First-principles data

## Sr$_{2}$CuO$_{2}$Cl$_{2}$ (I4/mmm)
HSE06 results
calculated band gap E$_{g}$: 2.74 eV
measured: optical gap 2.0 eV (roughly, at the peak of the charge-transfer exciton, at an unstated temperature, from the optical absorption spectrum)

## delafossite CuAlO$_{2}$ (R-3m)
r2SCAN+D4 results
lattice constant a: 2.835 angstrom
c-axis lattice parameter: 16.914 angstrom
measured: a = 2.864, c = 16.95 Å (rhombohedral)